Compound  Space group  Case  Theory  Remark  Result  lab value
B2 ZrRu  -  (110) face, 13.7 Å thick  PBEsol  -  mean nearest-neighbour distance 2.738 Å; vertical distance between the film's topmost and bottommost nuclei 11.51 Å; min. internuclear distance 2.623 Å  -
β-silicon nitride  -  (0001) face, 5.8 Å thick  PBEsol+D3  -  IP 6.1 eV  -
Zr3CN2  No. 139  neutral N-on-C antisite defect, 30 atoms/cell  PBE  -  DOS near EF (about ±0.4 eV) 0.276 states/eV per atom  -
α-lithium aluminate  -  (11-20) face, 5.7 Å thick  r2SCAN  doubtful: it includes the strain energy of another functional's geometry  surface energy 2.2 J m-2  -
HgZn3S4  No. 156  substitutional Br impurity at the S site (site 4 of 4), (0001) biaxial strain ε∥ = +0.75% (ordered-cell indexing), 25% Br  PBE  -  length of lattice vector a 3.958 Å; c lattice constant 14.53 Å; average distance from the impurity site to the 4 nearest atoms 2.836 Å; volume change per atom 12.15 %  -
SiGe  Iba2  As substituting for Ge, 1 in 16  PBE  -  length of lattice vector a 6.849 Å; lattice constant b 6.852 Å; c lattice constant 6.841 Å; average distance from the impurity site to the 4 nearest atoms 2.498 Å; volume change per atom 0.210 %  -
CoNiCu  No. 156  (11-20) face, 6.3 Å thick  PBE  -  vacuum work function 4.4 eV  -
sodium chloride  -  (110) face, 4.0 Å thick  revPBE  -  EA 1.8 eV  NaCl (Fm-3m): electron affinity = 0.5 eV
BaGaGeH  No. 8  neutral missing Ba atom, +4.5% biaxial strain in the (11-20) plane, 32-atom supercell  PBE  -  average outward breathing displacement of the defect's nearest neighbours -0.067 Å; maximum atomic displacement in the host lattice 0.143 Å  -
PbSiCS  R3m  -  PBEsol+D3  -  mean atomic volume 22 A^3/atom  -
Ca2OsH6  No. 225  (111) face, 12.4 Å thick  PBEsol  -  calculated minimum vertical band gap 2.694 eV  -
TiNbAlC  No. 164  -  PBE  -  DOS near EF (about ±0.4 eV) 0.350 states/eV per atom  -
MgZnI4  No. 10  -  rev-vdW-DF2  -  direction-averaged hole mass mh (harmonic mean) 0.695 m_e  -
Sc3InN4  No. 166  -  PBE  -  calculated band gap Eg 0.7 eV  -
α-tantalum hemicarbide  No. 164  -  LDA  doubtful: it includes the strain energy of another functional's geometry  formation energy per atom -0.7 eV per atom  formation enthalpy = -0.72 eV/atom (298.15 K)
gallium nitride  -  -  PBE  -  calculated minimum vertical band gap 1.712 eV  band gap = 3.34 eV
HfZrMo2C4  No. 12  -  PBEsol  -  length of lattice vector a 10.51 Å; lattice constant b 3.152 Å; c lattice constant 5.464 Å; density ρ 9.497 g/cc; mean nearest-neighbour distance 2.206 Å; lattice angle β of the conventional cell 99.98 deg  -
WMoRu6  No. 187  -  PBEsol  -  length of lattice vector a 5.441 Å; c lattice constant 4.316 Å  -
Hg4Zn4S7Se  No. 156  substitutional Bi impurity at the S site (site 4 of 7), 4.76% Bi doping  PBE  -  length of lattice vector a 4.052 Å; c lattice constant 27.28 Å; average distance from the impurity site to the 4 nearest atoms 2.782 Å; volume change per atom 1.735 %  -
Cu4IBr3  P-43m  -  PBEsol+U  doubtful: it includes the strain energy of another functional's geometry  alloy formation enthalpy from the F-43m parent compounds CuI and CuBr 5.673 meV atom⁻¹  -
HfSiC2  No. 156  (11-20) face, 8.2 Å thick  PBEsol  -  surface energy 1.6 J m-2  -
TiWAl6  No. 65  neutral missing Al atom (site 3 of 3), 32-atom cell, μi = μi(pure element)  optB88-vdW  doubtful: it includes the strain energy of another functional's geometry  formation energy E_f 1.3 eV  -
MgPbI4  P-3m1  neutral Mg vacancy, 24-atom cell  PBE+D3(BJ)  doubtful: the moment doesn't fit the electron count, so bands are partly filled on this k-mesh  total spin moment ms of the cell 1.875 Bohr magnetons; maximum local spin moment 0.169 Bohr magnetons  -
Ga6Te3SeS2  -  sheet  PBEsol  doubtful  IP 4.9 eV  -
W2SeTe3  No. 6  two-dimensional crystal, 1-layer  vdW-DF-cx  doubtful: the gap is so narrow that the bands may be crossed or inverted  calculated minimum vertical band gap 0.137 eV  -
Hg2ZnS2Se  No. 156  (11-20) face, 8.3 Å thick  HSEsol  -  calculated band gap Eg 1.7 eV  -
HfZr2N3  No. 71  -  SevenNet-l3i5 (machine-learned potential)  -  compression modulus 251 GPa  -
ZrGeO4  Cmmm  (010) surface, 6.7 Å film  PBEsol  -  surface energy 0.9 J m-2  -
IrCo2  Immm  under +4.5% of biaxial strain in the (010) plane  PBE  -  length of lattice vector a 2.745 Å; lattice constant b 3.423 Å; c lattice constant 7.997 Å  -
TaMoCN  P3m1  -  PBE  -  N(EF) 0.249 states/eV per atom  -
Hf4Se3S5  No. 8  -  PBE+D3(BJ)  -  formation energy per atom -1.6 eV per atom  -
LaSi2NbO8  I-4m2  -  MACE-MPA-0 (machine-learned potential)  without LO-TO splitting  top zone-centre optical mode 986 cm⁻¹  -